DFT results

1. LaRu$_{3}$Si$_{2}$ (P6/mmm), +3% [0001] uniaxial strain: MACE-MPA-0 (machine-learned potential) energy relative to the unstrained cell 4.386 meV/atom, uniaxial stress, positive in tension 2.697 GPa
2. GeScInTe$_{4}$ (Cmme): DFT-PBE density of states within about 0.4 eV of the Fermi level 0.391 states/eV per atom
3. GaBP$_{2}$ (P$\bar{6}$m2): DFT (LDA) (remark: without LO-TO splitting) top optical phonon 617 cm⁻¹
4. Li$_{2}$BaMgAsPO$_{8}$ (P3): MACE-MPA-0 (machine-learned potential) volume 12.0 Å³ per atom
5. KLiTe (P4/nmm), ε$_{biax}$ = +1.5% in the (001) plane: DFT (LDA) (remark: doubtful) hole mass (harmonic mean over directions) 0.589 m_e
6. CdS (P6$_{3}$mc), -1.5% [0001] uniaxial strain: MACE-MPA-0 (machine-learned potential) volume 26.2 Å³ per atom [measured: unstrained CdS (F-43m): volume = 24.81 Å³/atom (diffraction)]
7. ordered Mg$_{0.5}$Cd$_{0.5}$S$_{0.75}$Se$_{0.25}$ (P3m1): DFT-PBEsol volume 24.5 Å³ per atom
8. rock-salt TaC (Fm$\bar{3}$m): LAK bulk modulus 330 GPa [measured: bulk modulus = 330 GPa (298 K, isothermal)]
9. ZrTiN2 (C2/m): DFT-PBEsol density of states within about 0.2 eV of the Fermi level 0.407 states/eV per atom
10. ordered Ta$_{0.5}$Nb$_{0.5}$C (R$\bar{3}$m): DFT-PBE volume 11.2 Å³ per atom
11. Cs$_{2}$LiScCl$_{6}$ (R$\bar{3}$m): DFT-PBEsol (remark: doubtful) mean electron mass 2.45 electron masses
12. Y$_{2}$GeSnO$_{7}$ (Cm): HSE03 calculated smallest direct gap 4.786 eV
13. pyrite-type RuS$_{2}$ (Pa$\bar{3}$), cubic FeS2 (pyrite) type input geometry: GW (G₀W₀@PBE) calculated band gap 0.72 eV [measured: band gap = 1.4 eV (laurite, approximate value)]
14. Ti4NbC2N3 (R3m): DFT-PBEsol energy of formation -1.45 eV per atom
15. RbCeOSe (Pmm2): DFT-PBEsol lattice constant a 3.953 Å, lattice constant b 5.418 Å, lattice constant c 5.691 Å, density 4.366 g/cm³, mean distance to the nearest neighbour 2.545 Å, shortest distance from O to its first shell of neighbours 2.185 Å
16. SnC$_{3}$Si (R3m): mBJ hole mass (harmonic mean over directions) 0.443 m_e